r²SCAN predicts that ScMg2Pt (space group F-43m, cubic) has an Im ε_inter at ħω = 3 eV of 14 and an Im ε_inter at ħω = 5 eV of 14. r²SCAN predicts that Mg3Ag4In (space group R-3m) has an Im ε_inter at ħω = 0.5 eV of 43, an Im ε_inter at ħω = 0.75 eV of 20, an Im ε_inter at ħω = 1 eV of 8.2, an Im ε_inter at ħω = 1.25 eV of 7.0, an Im ε_inter at ħω = 1.5 eV of 9.6 and an Im ε_inter at ħω = 2 eV of 22. r²SCAN+rVV10 predicts that Fr3Sb (space group P6_3/mmc, hexagonal) has an absorption cross section per unit volume of a small sphere in water from 400 to 700 nm of 17 μm²/μm³ and an absorption cross section per unit volume of a small sphere in water from 700 to 1350 nm of 4.9 μm²/μm³. r²SCAN+rVV10 predicts that C2H10ClN2O2P (space group P21) has an effective mass mn* for electrons 7° away from [10−1] of 0.74 m₀, an electron effective mass me* along the b direction of 2.6 m₀ and an effective mass mn* for electrons 21° away from [101] of 5.0 m₀. r²SCAN+rVV10 predicts that Nd3CuSnSe7 (space group P6_3, hexagonal) (remark: 4f levels left out) has a dE_g/dP of 21.0 meV/GPa, a theoretical V(dE_g/dV) of -1.11 eV, a theoretical direct band gap deformation potential ∂Eg,dir/∂ln V of -1.26 eV and a bulk modulus (K) of 53.2 GPa. r²SCAN+rVV10 predicts that C28H26Cu2N6S4 (space group P-1, triclinic) has a 2p orbital population per N atom (occupied states) of 3.4, a N 2p-band center vs. VBM (occupied states) of -5.67 eV, a 1s orbital population per H atom (occupied states) of 0.6, a H 1s-band center vs. VBM (occupied states) of -6.92 eV, a 3d orbital population per Cu atom (occupied states) of 9.7 and a Cu 3d-band center vs. VBM (occupied states) of -1.20 eV. r²SCAN predicts that Y2RhGa8 (space group P4/mmm, tetragonal) has a volume per atom of 18.4 Å³/atom. r²SCAN predicts that TaB2 (space group I4_1/amd, tetragonal) has a bulk modulus B of 321 GPa. In the lab, TaB2 (AlB2-type hexagonal, P6/mmm) shows a bulk modulus of 336.3 GPa (powder, equation of state from high-pressure X-ray diffraction).